Crystal & Symmetry & Method & Remark & Theoretical bandgap [eV] & observed \\
\hline
Cs$_4$P$_2$Zn & #166 & HSE06 & - & 1.4 & - \\
AlCl₉Hg₄Tl₂ & P1 & HSEsol & - & 3.7 & - \\
KSc2GaO5 & P63/mmc & HSE06 & - & 5.2 & - \\
B$_2$IrO$_6$Sc & #148 & HSE06 & - & 3.6 & - \\
phenakite-type Be$_2$GeO$_4$ & - & HSE06 & - & 6.2 & - \\
LiO$_6$ScTi$_2$ & #146 & HSE06 & - & 4.9 & - \\
As$_2$O$_2$S & #14 & HSE06 & - & 3.7 & - \\
Cu2CdGeSe3S & Cm & DD-r²SCANH with spin-orbit coupling & - & 0.8 & - \\
In$_4$STe$_2$ & #58 & HSE06 & - & 0.3 & - \\
Al$_4$BeS$_7$ & #9 & DD-RSH-CAM & - & 5.2 & - \\
LiAg2AuSi2P4 & C2 & r2SCAN & - & 0.4 & - \\
silicon carbide & #164 & DD-RSH-CAM & - & 2.2 & SiC (4-layer polytype, P63mc): band gap 3.27 eV (optical) \\
Al$_3$BC & #194 & DD-r²SCANH & - & 1.1 & - \\
silver niobate & #161 & HSE06 & - & 3.7 & AgNbO3 (Pbcm): band gap 2.8 eV (polycrystal, UV-vis absorption) \\
Al$_2$BeSe$_4$ & #111 & HSE06 & - & 3.3 & - \\
Ge$_3$O$_{17}$Si$_2$SrY$_4$ & #11 & HSE06 & - & 5.6 & - \\
AlCa$_2$GeO$_6$ & #225 & r²SCAN+rVV10 & - & 0.0 & - \\
Nd$_2$O$_9$Zr$_3$ & #2 & HSE06 & 4f levels left out & 5.4 & - \\
Al2Si13P2S2 & P-4m2 & HSE06+D3 & - & 0.6 & - \\
Be$_4$O$_7$Te & #216 & r2SCAN & - & 2.4 & - \\
O$_9$Se$_2$Ta$_2$ & #12 & HSE06 & - & 4.1 & - \\
I$_8$In$_4$LaRb & #1 & DD-RSH-CAM with spin-orbit coupling & - & 3.0 & - \\
Fe$_3$Ni & #223 & r2SCAN & - & 0.0 & - \\
scheelite-type lead tungstate & #88 & r²SCAN+U & - & 3.7 & band gap 3.9 eV (scheelite) \\